ScInN₂ [C2/m] (under biaxial strain of +1.6% in the (001) plane) was studied in PET-OMAD-S (machine-learned potential), where its volume equals 12.2 Å³/atom. InGa₃Te₄ [P3m1] (constrained to the InGa₃Se₄ lattice) was studied in PBE+D3(BJ), where its lowest optical phonon at the zone centre (negative if imaginary) equals 29.67 cm⁻¹. In₂PAs [P4̄m2] was studied in DFT-PBEsol, where its volume equals 26.8 Å³/atom. ZB GaAs (uniaxial [111] strain of +2%) was studied in GFN1-xTB (tight binding), where its volume equals 24.3 Å³/atom. Experiment gives unstrained GaAs (F-43m) a volume of 22.59 Å³/atom (diffraction). Within DFT (LDA), a freestanding sheet of ZrTiSe₄ (ε_biax = +1% in plane) is found to have an energy relative to the unstrained cell of 1.833 meV/atom and a mean in-plane stress, positive in tension of 0.852 N/m. Within DFT-PBEsol, NbMoCo₄ [F4̄3m] is found to have a volume of 11.9 Å³/atom. HfTiZr₂Se₈ [I4̄2m] was studied in DFT-PBE, where its energy of formation equals -1.01 eV/atom. 4H-SiC (pressure: 5 GPa) was studied in DFT-PBE (remark: without LO-TO splitting), where its top optical phonon equals 916 cm-1. As measured, SiC (3C (zinc blende), F-43m) at ambient pressure has a highest zone-centre phonon of 797.5 cm⁻¹ (292 K, FTIR reflectance). PtAu4 [Im-3m] was studied in DFT-PBEsol, where its volume equals 21.1 Å³/atom. Within DFT-PBE, Li₂GaAlO₄ [C2/m] (under biaxial strain of -1.5% in the (010) plane) is found to have a theoretical smallest direct gap of 5.103 eV. MgTe₃ [P4̄2₁m] was studied in DFT-PBEsol (remark: without LO-TO splitting), where its top optical phonon equals 235 cm-1. Within DFT-PBEsol, Si₅GeN₈ [Pm] (under biaxial strain of -0.8% in the (100) plane) is found to have a longest distance from Ge to its first shell of neighbours of 1.832 Å and a strain normal to the (100) plane of 0.606 %. Within DFT-PBE, FeB-type TiSi [Pnma] is found to have a volume of 14.9 Å³/atom. Within PBE+U, Ca2NiAl3O8 [P21] is found to have a lattice constant a of 5.165 Å, a lattice constant b of 8.773 Å, a lattice constant c of 8.293 Å and a β of the conventional cell of 95.30 °. TiCu [P3m1] was studied in DFT-PBEsol, where its lattice constant a equals 2.694 Å, its lattice constant c equals 22.16 Å, its density equals 6.643 g/cm³, its mean distance to the nearest neighbour equals 2.619 Å and its shortest distance from Cu to another atom equals 2.500 Å. When TiCu (amorphous) is measured, the density is 6.25 g/cm³. PbZnSSe [R3m] was studied in DFT-PBEsol, where its mean electron mass equals 0.46 m_e. LaFe₅Sn [P6₃/mmc] was studied in DFT-PBE, where its energy of formation equals -0.04 eV/atom. B1 CdTe was studied in MS2, where its density of states within about 0.2 eV of the Fermi level equals 0.400 states/eV per atom and its mean Fermi velocity equals 5.410 10⁵ m/s. B2NP [Pmm2] (at 1.5 GPa) was studied in PBE+D3(BJ), where its longest distance from B to its first shell of neighbours equals 1.548 Å and its change in volume equals -4.212 %. A sheet of Sn2Cd2S3Te was studied in rev-vdW-DF2 (remark: doubtful), where its work function equals 4.44 eV. reidite (ZrSiO4) [I41/a] was studied in PET-OMAD-S+D3(BJ) (machine-learned potential), where its volume equals 9.6 Å³/atom. Measurements on it find a volume of 9.81 Å³/atom (diffraction). Within DFT-PBE, Ti3PtS8 [R-3m] (on the lattice of Sn3PtS8) is found to have a theoretical band gap of 0.19 eV. La2ScFeO6 [Pm] was studied in PET-OMat-S (machine-learned potential) (remark: without LO-TO splitting), where its top optical phonon equals 593 cm-1. Within PBE0@PBE, wurtzite ZnSe [P63mc] is found to have a theoretical band gap of 2.87 eV. In experiments on it, the band gap is 2.8 eV (wurtzite, 0 K, direct). Within DFT-PBEsol, AcN [P6₃mc] is found to have a lowest optical phonon at the zone centre (negative if imaginary) of 61.32 cm⁻¹. Within DFT-PBE, SrLaCoO₄ [Cmcm] is found to have an energy of formation of -2.37 eV/atom. Within PBE+D3(BJ), WZrSSe₃ [P3m1] (remark: doubtful) is found to have a density of states within about 0.2 eV of the Fermi level of 0.236 states/eV per atom. Within DFT-PBE, Pt₂Ge [P6₃/mmc] is found to have a density of states within about 0.2 eV of the Fermi level of 0.524 states/eV per atom. Within r2SCANh, Ge₄SSeTe₂ [Cm] (remark: doubtful: it includes the strain energy of another functional's geometry) is found to have an energy relative to the Pm order with 33% unlike pairs of 1.636 meV/atom. Within DFT-PBE, InGaAlAs₃ [P3m1] (remark: doubtful) is found to have an elastic constant C44 of 28.80 GPa, a Poisson's ratio (Hill average) of 0.274, a Vickers hardness (empirical estimate) of 4.534 GPa, a longitudinal speed of sound in a polycrystal of 4.520 km/s, a transverse speed of sound in a polycrystal of 2.523 km/s and an elastic Debye temperature of 283.8 K. BiAlO₃ [Pmm2] (pressure: 12 GPa) was studied in WC, where its volume equals 11.0 Å³/atom. wurtzite ZnO [P6₃mc] ((0001)-plane biaxial strain: +3%, cell clamped out of plane) was studied in GW (G0W0@PBE), where its theoretical band gap equals 1.88 eV. Measurements on unstrained ZnO (wurtzite, P63mc) find a band gap of 3.4 eV (300 K).